Calculated properties

As measured, Bi2Se3 (R-3m) has a volume of 28.38 Å³/atom (diffraction). rhombohedral Bi<sub>2</sub>Se<sub>3</sub> was studied in HSEsol, where its average volume per atom equals 28.6 Å^3/atom.